DFT results

crystal & symmetry & system & functional & remark & result & experiment \\
\hline
rutile TiO2 with 2 Y for Ti and 1 O vacancy in 8 formula units & - & lowest arrangement found, (001) film at -2% biaxial strain, space group Imm2, the ideal rutile cell's axes a ≤ b & r2SCAN+rVV10 & not checked against measurements & length of lattice vector a 4.651 Å; lattice parameter b 4.651 Å; cell length c 3.189 Å; V$_{f}$.u. 34.30 Å3; maximum deviation of the cell angles from 90° 6.1 ° & - \\
wurtzite GaN alloyed with Sr and Hf at 4.17% and 4.17% of the cation sites, respectively & - & stress-free, one quasi-random Ga44Sr2Hf2N48 cell & DFT (PBEsol) & not checked against measurements & unit-cell dimension a 3.231 Å; c-axis length 5.226 Å & - \\
layered hexagonal (held flat) GaN with Sc on 33.3% of the cation sites & - & clamped to the wurtzite phase's (0001) plane at -3% biaxial strain, one quasi-random Ga32Sc16N48 cell & r2SCAN meta-GGA & not checked against measurements & unit-cell dimension a 3.205 Å; c-axis length 5.700 Å & - \\
fluorite-type LuH2 & Fm-3m & - & r2SCAN meta-GGA & - & length of lattice vector a 4.992 Å & a = 5.033 Å (cubic fluorite-type, powder) \\
La-doped polar orthorhombic (Pca2_1) Hf$_{0.5}$Zr$_{0.5}$O$_{2}$ with La on 6.25% of cation sites, compensating vacancies on 1.56% and uncompensated vacancies on 3.12% of the O sites & - & stress-free, one quasi-random Hf15Zr15La2O61 cell & DFT-LDA & not checked against measurements & unit-cell dimension a 5.218 Å; lattice constant b 5.017 Å; c-axis length 5.041 Å & - \\
L12 LuPt$_{3}$ & Pm-3m & - & r2SCAN meta-GGA & - & length of lattice vector a 4.052 Å & a = 4.027 Å (X-ray powder diffraction) \\
anatase TiO2 with 1 Nd for Ti and 1 interstitial H in 8 formula units & - & lowest arrangement found, stress-free, space group P1, the ideal anatase cell's axes a ≤ b & DFT-LDA & not checked against measurements & length of lattice vector a 3.705 Å; lattice parameter b 3.707 Å; cell length c 10.317 Å; V$_{f}$.u. 35.41 Å3; maximum deviation of the cell angles from 90° 2.0 ° & - \\
rutile TiO$_{2}$ supercell (8 formula units) with 1 Hf substituting for Ti & - & (101) film clamped to the lattice of IrO2, space group P-1, the ideal rutile cell's axes & r2SCAN+rVV10 & not checked against measurements; for one orientation of the dopants & length of lattice vector a 4.646 Å; lattice parameter b 4.474 Å; cell length c 2.999 Å; V$_{f}$.u. 31.16 Å3; maximum deviation of the cell angles from 90° 1.2 ° & - \\
Lu-doped rocksalt Al$_{0.75}$Sc$_{0.25}$N with 8.33% of the cation sites substituted & - & stress-free, one quasi-random Al32Sc12Lu4N48 cell & DFT (PBEsol) & not checked against measurements & unit-cell dimension a 4.239 Å & - \\
SrTiO$_{3}$ in its perovskite form & - & (110) film clamped to the lattice of SrNbO3, space group Cc, pseudocubic axes a ≤ b & DFT-LDA & not checked against measurements; its symmetry isn't settled & length of lattice vector a 3.880 Å; lattice parameter b 3.880 Å; cell length c 3.976 Å; V$_{f}$.u. 59.78 Å3; ⟨B–X–B⟩ angle (B = octahedral cation, X = bridging anion) 168.9 °; maximum deviation of the cell angles from 90° 2.9 ° & - \\
polar orthorhombic (space group No. 29) HfO$_{2}$ with Si on 6.25% of cation sites and uncompensated V_O on 1.56% of the O sublattice & - & stress-free, one quasi-random Hf30Si2O63 cell & HSE06 hybrid DFT & not checked against measurements & unit-cell dimension a 5.274 Å; lattice constant b 4.997 Å; c-axis length 5.020 Å & - \\
polar orthorhombic (Pca21) ZrO2 with Ti on 6.25% of the cation sites & - & stress-free, one quasi-random Zr30Ti2O64 cell & r2SCAN+rVV10 & not checked against measurements & unit-cell dimension a 5.264 Å; lattice constant b 5.040 Å; c-axis length 5.068 Å & - \\
layered hexagonal phase of GaN with an indium cation fraction of 25%, constrained to stay flat & - & stress-free, one quasi-random Ga36In12N48 cell & DFT (PBEsol) & not checked against measurements & unit-cell dimension a 3.407 Å; c-axis length 4.816 Å & - \\
BaZrO$_{3}$ in its perovskite form & - & (001) film at +1% biaxial strain, space group Fmmm, pseudocubic axes a ≤ b & r2SCAN+rVV10 & not checked against measurements; its symmetry isn't settled & length of lattice vector a 4.236 Å; lattice parameter b 4.236 Å; cell length c 4.171 Å; V$_{f}$.u. 74.84 Å3; ⟨B–X–B⟩ angle (B = octahedral cation, X = bridging anion) 176.5 ° & - \\
(Al + F)-doped rutile TiO$_{2}$ (8-f.u. cell, 1 Ti replaced with Al, 1 O replaced with F) & - & lowest arrangement found, (001) film at 0% biaxial strain, space group Cm, the ideal rutile cell's axes a ≤ b & r2SCAN+rVV10 & not checked against measurements & length of lattice vector a 4.571 Å; lattice parameter b 4.571 Å; cell length c 2.943 Å; V$_{f}$.u. 30.74 Å3; maximum deviation of the cell angles from 90° 0.9 ° & - \\
TiN & Fm-3m & - & RPBE & - & length of lattice vector a 4.273 Å & a = 4.246 Å (cubic, 298 K) \\
wurtzite AlN alloyed with Mg and Hf at 16.7% and 16.7% of the cation sites, respectively & - & (0001) film at +3% biaxial strain, one quasi-random Al32Mg8Hf8N48 cell & DFT (PBEsol) & not checked against measurements & unit-cell dimension a 3.341 Å; c-axis length 4.823 Å & - \\
La$_{4}$C$_{2}$Br$_{5}$ & Immm & axes a < b < c & r2SCAN meta-GGA & without dispersion, so weakly bound layers or chains may lie too far apart & length of lattice vector a 4.034 Å; lattice parameter b 8.337 Å; unit cell dimension c 18.371 Å & - \\
wurtzite GaN with Gd on 16.7% of the cation sites & - & (0001) film at -1% biaxial strain, one quasi-random Ga40Gd8N48 cell & r2SCAN+rVV10 & not checked against measurements & unit-cell dimension a 3.257 Å; c-axis length 5.308 Å & - \\
LaMgRh & Pnma & axes b < a < c & r2SCAN meta-GGA & - & length of lattice vector a 7.654 Å; lattice parameter b 4.179 Å; unit cell dimension c 16.941 Å & a = 7.601, b = 4.199, c = 17.026 Å (diffraction, on the paper's own axes) \\
wurtzite Al0.83Sc0.17N with Ga on 16.7% of the cation sites & - & stress-free, one quasi-random Al32Sc8Ga8N48 cell & DFT-LDA & - & unit-cell dimension a 3.169 Å; c-axis length 5.007 Å & - \\
wurtzite AlN doped with 8.33% La on the cation sites & - & (0001) film at +3% biaxial strain, one quasi-random Al44La4N48 cell & r2SCAN meta-GGA & not checked against measurements & unit-cell dimension a 3.279 Å; c-axis length 4.980 Å & - \\
rock salt GaN & - & stress-free & DFT-LDA & - & unit-cell dimension a 4.182 Å & - \\
CaTiO$_{3}$ (perovskite, 8 f.u. cell, 1 Hf in place of Ti) & - & stress-free, space group P1, pseudocubic axes a ≤ b ≤ c & DFT-LDA & not checked against measurements & length of lattice vector a 3.780 Å; lattice parameter b 3.795 Å; cell length c 3.798 Å; V$_{f}$.u. 54.46 Å3; ⟨B–X–B⟩ angle (B = octahedral cation, X = bridging anion) 151.7 °; maximum deviation of the cell angles from 90° 1.4 ° & - \\